| Formula | Symmetry | System | Method | Remark | Atomic volume [A^3/atom] | measured |
|---|---|---|---|---|---|---|
| Ti4C3N | Cmmm | - | PBEsol | - | 9.7 | - |
| Cs2Li3At5 | C2/m | - | HSE06 | - | 43.0 | - |
| ZnAl3Ca | I4mm | - | AM05 | - | 19.4 | - |
| Zr2Si2TeSe | P4mm | -1% biaxial strain in the (110) plane | mBEEF | doubtful: it relaxed to a cell whose proportions differ from the given one's by over 8% | 22.4 | - |
| ordered TiSi0.5Ge0.5Te | P-4m2 | - | vdW-DF3-opt2 | doubtful: it relaxed to a cell whose proportions differ from the given one's by over 8% | 20.2 | - |
| CsAlS2 | C2/c | +1.6% uniaxial strain along [010] | r²SCAN | - | 31.6 | - |
| trichromium silicide (Cr3Si) | Fm-3m | under uniaxial strain of +0.8% in the [001] direction | SevenNet-0 (machine-learned potential) | - | 11.3 | unstrained Cr3Si (Pm-3n): volume = 11.81 Å³/atom (diffraction) |
| CuGaC4N4 | P-43m | +1.5% uniaxial strain along [111] | r²SCAN | - | 19.6 | - |